rhombohedral Ga3AlBN5 (space group R3m)
functional: N12
reciprocal of the direction-averaged inverse hole effective mass: 0.611 m0

trigonal Co7Al2 (space group P-3m1), ferromagnetic configuration
functional: r²SCAN
net magnetization: 1.3 Bohr magnetons per atom

monoclinic Ag3P11 (space group Cm), pressurized to 3 GPa
functional: r²SCAN
volume: 20 A^3/atom
experiment: Ag3P11 (Cm) at ambient pressure: volume 20.31 Å³/atom (diffraction)

ZnSnO3 (space group R32)
functional: PBEsol+D3(BJ)
incompressibility: 173 GPa

hexagonal PtNi7 (space group P-6m2)
functional: HSE06
near-Fermi-level density of states (DOS, window half-width ≈ 0.2 eV): 0.254 states/eV per atom
spin polarization around the Fermi energy: -15.02 %
largest on-site spin moment: 1.012 μB

cubic MnF3 (space group Pm-3m), AFM, alternating (110) planes
functional: r²SCAN
computed energy gap: 0.0 eV

orthorhombic NaAsF4 (space group Pmn21)
functional: PBEsol
electron band mass: 1.12 m0

La2NiO4 (space group Cmce), at 10 GPa
functional: HSE06
remark: doubtful: the run may have ended in a false, metastable or unconverged electronic or spin state
largest on-site spin moment: 0.002 μB
experiment: La2NiO4 (Cmce) at ambient pressure: ordered moment 1.7 μB (for Ni, roughly, by neutron diffraction)

hematophanite (Pb4Fe3O8Cl), pressurized to 12 GPa
functional: PBEsol
remark: doubtful: the average over energy may be far from the value at the Fermi level itself, and can even change the other way
near-Fermi-level density of states (DOS, window half-width ≈ 0.4 eV): 0.415 states/eV per atom

trigonal CeZrSbO6 (space group P312)
functional: HSE06
largest on-site spin moment: 0.980 μB

cubic perovskite KMnCl3, (111) biaxial strain, ε = -2%
functional: HSE06
net magnetization: 0.0 Bohr magnetons per atom

orthorhombic MgCd3SeTe3 (space group Amm2)
functional: PET-MAD-S 1.6 (machine-learned potential)
E_f: -0.7 eV/atom